Calculated properties

compound & space group & case & experiment & theory & remark & result \\
\hline
tellurium-I & - & - & - & PBE+D3(BJ) & - & lowest Γ-point phonon frequency excluding acoustic modes (imaginary reported as negative) 81.16 cm⁻¹ \\
galaxite (manganese aluminate) & - & biaxial ε$_∥$ = -2.4%, (001) plane & - & PBE & - & calculated band gap 2.3 eV \\
Mo$_2$SSe$_2$Te & No. 156 & biaxial ε$_∥$ = +1%, (0001) plane & - & MACE-MPA-0+D3(BJ) (machine-learned potential) & - & volume per atom 21 Å^3/atom \\
Ta$_2$NbN$_3$ & No. 25 & +1% axial strain in the [010] direction & - & PBE & - & density of states within about 0.4 eV of the Fermi energy 0.115 states/eV per atom \\
NbGe & No. 225 & - & - & SevenNet-0 (machine-learned potential) & - & ΔE$_f$ -0.2 eV atom⁻¹ \\
TaMoS$_3$Se & No. 164 & - & - & optB88-vdW & doubtful: it includes the strain energy of another functional's geometry & ΔE$_f$ -1.0 eV atom⁻¹ \\
Ga2TeSe & - & sheet & - & PET-MAD-S 1.6 (machine-learned potential) & without LO-TO splitting & ω$_{max}$(Γ) 292 cm⁻¹ \\
GeBi$_2$Te$_4$ & - & freestanding sheet, +1% uniaxial strain along the shortest lattice vector & - & WC & doubtful & ionisation energy 4.7 eV \\
vacancy-ordered double perovskite cesium hexachlorostannate & No. 225 & biaxial ε$_∥$ = -2%, (001) plane & unstrained Cs2SnCl6 (vacancy-ordered double perovskite, Fm-3m): band gap = 3.9 eV & HSE06@PBE & - & calculated band gap 3.9 eV \\
Li$_2$VSe$_2$ & No. 42 & +2% equibiaxial strain in (001), other strain components zero & - & PBEsol & doubtful & energy relative to the unstrained structure 4.176 meV atom⁻¹ \\
orthorhombic molybdenum digermanide & - & - & - & r2SCAN & - & longest Ge bond length in the first coordination shell 3.095 angstrom \\
In2GaAl3N6 & Cm & -3.6% biaxial strain in the (001) plane & - & PBE0@PBE & - & calculated band gap 3.3 eV \\
SnSi$_5$C$_2$ & No. 8 & biaxial ε$_∥$ = -1.5%, (001) plane & - & PBE & - & volume per atom 16 Å^3/atom \\
thortveitite-type Mg2As2O7 & C2/m & +3% biaxial strain in the (010) plane, other dimensions held & unstrained Mg2As2O7 (C2/m): highest zone-centre phonon = 1006 cm⁻¹ (powder, highest infrared absorption maximum) & PET-OMat-S (machine-learned potential) & without LO-TO splitting & ω$_{max}$(Γ) 896 cm⁻¹ \\
YScN$_2$ & No. 123 & - & - & PBEsol & - & lowest Γ-point phonon frequency excluding acoustic modes (imaginary reported as negative) -157.2 cm⁻¹ \\
SnGeSi$_6$ & No. 160 & biaxial ε$_∥$ = +2.4%, (0001) plane & - & B3PW91 & doubtful: the step to a band edge, which was taken from another method's bands, may not hold here & calculated direct gap E$_g$,dir 0.990 eV \\